{"formula": "GeSi2", "sg": "C2/m", "case": "(100) surface, 5.8 Å film, hydrogen-capped", "xc": "DFT-PBEsol", "ionisation energy [eV]": 4.81}
{"formula": "ordered ZnS0.5Se0.5", "sg": "P3m1, no. 156", "case": "(11-20) surface, 5.9 Å film", "xc": "DFT-PBE", "ionisation energy [eV]": 6.07}
{"formula": "B1 In1 N1 P1", "sg": "P3m1, no. 156", "case": "(11-20) surface, 8.4 Å film", "xc": "DFT (r2SCAN)", "ionisation energy [eV]": 4.94}
{"formula": "ordered Mg0.5Zn0.5Cl2", "sg": "C2/m, no. 12", "case": "freestanding sheet, 1 layer", "xc": "HSE06@PBE", "ionisation energy [eV]": 8.97}
{"formula": "Al1 As1", "case": "(110) surface, 18.2 Å film", "xc": "SCAN", "ionisation energy [eV]": 5.59, "experiment": "Al1 As1 (F-43m): ionisation energy = 6 eV"}
{"formula": "Ga1 S1", "sg": "R-3m, no. 166", "case": "freestanding sheet, 4 layers", "xc": "PBEsol+D3(BJ)", "ionisation energy [eV]": 5.69, "experiment": "Ga1 S1 (P63/mmc): ionisation energy = 6.5 eV"}
{"formula": "Br1 P1 Pt2", "sg": "R3m, no. 160", "case": "freestanding sheet, 1 layer", "xc": "PBE+D3(BJ)", "remark": "doubtful", "ionisation energy [eV]": 5.54}
{"formula": "α-quartz SiO2", "sg": "P3121", "case": "(0001) surface, 7.3 Å film", "xc": "DFT (LDA)", "ionisation energy [eV]": 8.76, "experiment": "SiO2 (amorphous): ionisation energy = 9.4 eV"}
{"formula": "rutile GeO2", "sg": "P42/mnm, no. 136", "case": "(100) surface, 11.1 Å film", "xc": "DFT-PBEsol", "ionisation energy [eV]": 8.38}
{"formula": "Al1 B1 N2", "case": "thin (11-20)-oriented layer, about 7 Å thick, with Sb for the outermost N", "xc": "rev-vdW-DF2", "ionisation energy [eV]": 4.98}
{"formula": "zincblende SnC", "case": "(110) surface, 8.9 Å film, hydrogen-capped", "xc": "DFT-PBEsol", "ionisation energy [eV]": 4.50}
{"formula": "H1 Si3", "sg": "P-3m1, no. 164", "case": "freestanding sheet, 1 layer", "xc": "DFT (LDA)", "ionisation energy [eV]": 4.71}
{"formula": "chalcopyrite CuInSe2", "case": "(110) surface, 4.1 Å film", "xc": "DFT-PBEsol", "ionisation energy [eV]": 5.35, "experiment": "CuInSe2 (I-42d): ionisation energy = 5.65 eV (single crystal, (011) face, photoelectron spectroscopy)"}
{"formula": "SiGe5", "sg": "I-4m2", "case": "(100) surface, 4.0 Å film, hydrogen-capped", "xc": "DFT-PBE", "ionisation energy [eV]": 4.86}
{"formula": "Al1 Cu1 Te2", "sg": "I-42d, no. 122", "case": "(110) surface, 4.2 Å film", "xc": "PBE+D4", "ionisation energy [eV]": 5.44}
{"formula": "monoclinic InSe", "sg": "C2/m, no. 12", "case": "freestanding sheet, 4 layers", "xc": "PBE+D3(BJ)", "ionisation energy [eV]": 5.41}
{"formula": "As1 Br1 Sb4 Te4", "case": "neutral missing Te atom (site 1 of 4) in a sheet, 20-atom cell", "xc": "DFT (r2SCAN)", "remark": "doubtful", "ionisation energy [eV]": 5.48}
{"formula": "jervisite (NaScSi2O6)", "case": "(001) surface, 10.3 Å film", "xc": "DFT (LDA)", "ionisation energy [eV]": 5.92}
{"formula": "In2SeS", "sg": "P3m1", "case": "sheet, 3 layers", "xc": "PBE+D3(BJ)", "remark": "doubtful", "ionisation energy [eV]": 5.80}
{"formula": "Ge1 O4 Ti1", "sg": "Cmmm, no. 65", "case": "(010) surface, 16.3 Å film", "xc": "revPBE", "ionisation energy [eV]": 7.47}
{"formula": "K2NiF4-type Ba2ZrO4", "case": "(001) surface, 6.7 Å film", "xc": "vdW-DF-cx", "ionisation energy [eV]": 3.16}
{"formula": "Na2 P1 S3", "sg": "C2/m, no. 12", "case": "(110) surface, 5.6 Å film", "xc": "LAK", "ionisation energy [eV]": 5.34}
{"formula": "rhombohedral CsGeCl3", "sg": "R3m, no. 160", "case": "(11-20) surface, 7.7 Å film", "xc": "DFT-PBE", "ionisation energy [eV]": 5.96}
{"formula": "Cl1 Li4 P1", "sg": "R-3m, no. 166", "case": "(11-20) surface, 10.5 Å film", "xc": "PBE0@PBE", "ionisation energy [eV]": 4.89}
{"formula": "CaC2", "sg": "I4/mmm", "case": "(001) surface, 15.8 Å film", "xc": "DFT (LDA)", "ionisation energy [eV]": 6.09}
{"formula": "Ga2Al3As5", "sg": "R3m", "case": "(11-20) surface, 8.1 Å film", "xc": "LAK", "ionisation energy [eV]": 5.52}
{"formula": "2H-SnS2", "sg": "P-3m1", "case": "sheet, 2 layers", "xc": "PBE+D3(BJ)", "ionisation energy [eV]": 6.73, "experiment": "SnS2 (P-3m1): ionisation energy = 6.54 eV"}
{"formula": "N2 O1 Ti2", "sg": "Cmc21, no. 36", "case": "(010) surface, 9.1 Å film", "xc": "DFT-PBE", "ionisation energy [eV]": 4.70}
{"formula": "C", "sg": "Fd-3m", "case": "(110) surface, 6.3 Å film, hydrogen-capped", "xc": "DFT-PBEsol", "ionisation energy [eV]": 3.33}
{"formula": "Mg1 Te3 Zn2", "sg": "Imm2, no. 44", "case": "(100) surface, 10.9 Å film", "xc": "WC", "ionisation energy [eV]": 5.37}
{"formula": "InGaAlP3", "sg": "Cm", "case": "(010) surface, 5.9 Å film", "xc": "DFT-PBE", "ionisation energy [eV]": 5.45}
{"formula": "S4 Se3 Te1 Zr4", "case": "freestanding sheet", "xc": "DFT (r2SCAN)", "ionisation energy [eV]": 5.86}